DFT results

When beta-SnSe is calculated with r2SCAN, the effective hole mass mh* along the direction of largest mass is 0.50 m₀, the energy separation to the next band at the valence band maximum is 1.10 eV, the smallest splitting between the lowest and next conduction bands near the conduction band minimum is 2.23 eV, the minimum splitting between the top two valence bands near the VBM is 0.96 eV and the r2SCAN-calculated average conduction-band effective mass parallel to the layers is 1.19 m₀. Experimentally, SnSe (orthorhombic Pnma (layered, black-phosphorus-like)) has a hole mass of 0.2 m_e (Shubnikov-de Haas oscillations).